DFT-LDA gives C substituting for N (site 4 of 4) in WMoN2 in P3m1 (1 in 16) an a-axis lattice constant of 2.821 Å, a c of 11.33 Å, a mean distance between the dopant and its 6 nearest neighbours of 2.137 Å and a relative change in volume per atom of 0.224 %.
DFT (r2SCAN) gives a sheet of ordered GaTe0.25Se0.75 in Cm (number of layers: 1) (remark: doubtful) an electron affinity χ of 3.79 eV.
DFT (PBE) gives the (0001) surface of 4H-Ag in P63/mmc (11.8 Å film) an electron work function of 4.42 eV. When Ag (Fm-3m) is measured, the work function is 4.52 eV.
PBE+D4 gives O_i^× in Te6O11Br2 in Cmcm (relative to the pure elements, supercell of 38 atoms) (remark: doubtful: it includes the strain energy of another functional's geometry) an E_form of 1.99 eV.
RPBE gives a (100) film of ZrTiSi2 (about 7 Å thick (on the ordered crystal's own axes), with Hf for the outermost Ti) a calculated band gap of 0.00 eV.
DFT (PBE) predicts that a (110) film of CdSe (ca. 8 Å thick, outermost selenium exchanged for tellurium) (remark: doubtful) has a DOS within ~0.2 eV of EF of 0.251 states/eV per atom.
DFT (PBE) predicts that a (110) film of MgO (ca. 14 Å thick, outermost magnesium exchanged for nickel) has an average nearest-neighbour interatomic distance of 2.067 Å, a vertical distance between the top and bottom atoms of 11.87 Å and a distance from a substituted site to the nearest host atom in the film of 2.021 Å.
DFT (PBE) predicts that a (10-10)-oriented surface of beta-CuCl (slab thickness = 6.6 Å) has an average nearest-neighbour interatomic distance of 2.261 Å, a geometric slab thickness excluding atomic radii of 3.857 Å and a minimum interatomic distance of 2.216 Å.
TASK gives As substituting for Se (site 2 of 2) in Cd3S2Se in P3m1 (25% As) (remark: doubtful: the moment doesn't fit the electron count, so bands are partly filled on this k-mesh) a net spin magnetic moment per cell of 0.556 μB and a largest local magnetic moment (spin contribution) of 0.207 μB.
PBE+D3(BJ) predicts that ordered Hf0.5Zr0.5S1.5Se0.5 in P3m1 has an a-axis lattice constant of 3.642 Å and a c of 23.29 Å.
DFT (r2SCAN) gives the (100) surface of Pd2InAs in Pmn21 (3.5 Å film) an electron work function of 4.36 eV.
DFT (r2SCAN) predicts that Cl_S (next to 1 Nb and 2 Ta) in a sheet of ordered Ta0.75Nb0.25S2 (substituted fraction x = 1/24) (remark: doubtful) has an electron work function of 5.96 eV.
DFT (r2SCAN) predicts that a neutral C vacancy (site 2 of 5) in SnSi4C5 in R3m (30-atom cell, from the pure elements) has an E_form of 5.35 eV.
WC predicts that a (0001)-oriented surface of hexagonal Rb3As (slab thickness = 5.4 Å) (remark: doubtful: it includes the strain energy of another functional's geometry) has a surface formation energy of 0.30 J m-2.
DFT (r2SCAN) predicts that a neutral H interstitial in HfTe2 in P-3m1 (27-atom cell) has a DOS within ~0.4 eV of EF of 0.213 states/eV per atom.
DFT-LDA predicts that B1 HfN has a mean atomic volume of 11.1 Å3/atom. When HfN (Fm-3m) is measured, the volume is 11.53 Å³/atom (diffraction).
DFT (r2SCAN) gives V_Si^× in ZrCo2Si2 in Fmmm (-1% biaxial strain in the (110) plane of the ordered structure, 25-atom supercell, referenced to the pure elements) (remark: doubtful: it includes the strain energy of another functional's geometry) an E_form of 3.91 eV.
PBE+D3 gives AlInCdO4 in R3m a hole effective mass mh* harmonically averaged over directions of 2.574 m₀.
PET-OMat-S (machine-learned potential) predicts that SnGaCu6 in P-6m2 has a mean atomic volume of 13.5 Å3/atom.
DFT (PBE) predicts that a (001)-oriented surface of Co4Fe in Immm (slab thickness = 6.3 Å) has a DOS within ~0.2 eV of EF of 1.103 states/eV per atom, a spin polarization near EF of -72.37 % and a largest local magnetic moment (spin contribution) of 2.684 μB.
HSE03 predicts that a sheet of CoCrS2Br2 in Pmm2 (1 layer) has a magnetic moment of 0.50 Bohr magnetons per atom.
DFT (PBEsol) predicts that a (001)-oriented surface of high-pressure cubic PdF2 (slab thickness = 7.9 Å) (remark: doubtful: the cells may differ in a second way, such as a distortion that only some of them made, so their differences needn't come from the stated change) has an average nearest-neighbour interatomic distance of 1.998 Å, a geometric slab thickness excluding atomic radii of 7.253 Å and a minimum interatomic distance of 1.991 Å.
hybrid DFT (HSE06) predicts that a neutral Li interstitial in Zr3TiO8 in I-42m (24-atom cell) has a calculated largest Eg near the Fermi energy of 3.325 eV, a calculated highest occupied to lowest unoccupied eigenvalue gap of 1.025 eV, a net spin magnetic moment per cell of 1 μB and a largest local magnetic moment (spin contribution) of 0.660 μB.
MACE-MPA-0 (machine-learned potential) predicts that the (10-11) surface of dhcp Al in P63/mmc (7.8 Å film) has a surface formation energy of 0.85 J m-2. Experiment gives Al (Fm-3m) a mean surface energy of 0.98 J/m² (solid-vapor surface).